First-principles data

According to PBEsol+DMFT, a neutral iridium-on-aluminum antisite defect (IrAl) (13-fold site) in rhombohedral Al4CoIr2 in No. 166 (periodic cell with 28 atoms) has a maximum dynamically screened moment of a d shell in the paramagnetic state of 0.354 Bohr magnetons and a maximum equal-time d-shell moment of 1.415 Bohr magnetons.
At the HSEsol level, monoclinic Ni3Ca2O8 in No. 12 shows a computed band gap of 2.47 eV.
According to PET-OMat-S (machine-learned potential), ZrNbMn4 in P-3m1 has a formation energy of -0.21 eV atom⁻¹.
According to TM, a neutral vacancy on the nitrogen sublattice (VN) (next to 6 Ta) in trigonal Nb2Ta3C2N3 in No. 156 (periodic cell with 40 atoms) has a mean density of states in a window of roughly ±0.4 eV centred on E_F of 0.440 states/eV per atom.
At the PET-OMat-S (machine-learned potential) level, an iridium-for-cobalt substitution (Ir_Co) in L12 Co3V (1 out of 24) shows a substitution energy of -0.41 eV.
According to WC, hexagonal LaH3O3 has a computed maximum gap around the Fermi energy of 3.666 eV and a computed energy separation between the highest filled and lowest empty states of 3.666 eV.
At the r2SCAN meta-GGA level, the rhombohedral Sc2TeSe(11-20) surface in No. 166 (d_slab = 13.8 Å) shows a surface energy per unit area of 0.81 J m⁻².
At the PBEsol+SOC level, the (001) surface of rock-salt SnSe in Fm-3m (14.9 Å film) shows an ionization potential (IP) of 4.07 eV. In the lab, SnSe (orthorhombic (GeS-type, Pnma)) shows an ionisation energy of 4.92 eV ((100) face, XPS secondary cut-off).
At the HSE06 hybrid DFT level, a selenium-for-molybdenum substitution (SeMo) in monoclinic MoAs2 in No. 12 (1 out of 12) shows a mean density of states in a window of roughly ±0.4 eV centred on E_F of 0.274 states/eV per atom.
At the HSE06 hybrid DFT level, the orthorhombic Al2CuPd2Y3Mg(110) surface in No. 38 (d_slab = 7.5 Å) shows a computed band gap of 0.00 eV.
According to DFT (PBEsol), the orthorhombic AuMgSr(010) surface in No. 62 (d_slab = 4.5 Å) has a surface energy per unit area of 0.65 J m⁻².
At the r2SCAN meta-GGA level, F substituting for O (site 1 of 2) in CdBi2PbO6 in R3 (1 in 24) shows a substitution energy of -1.30 eV.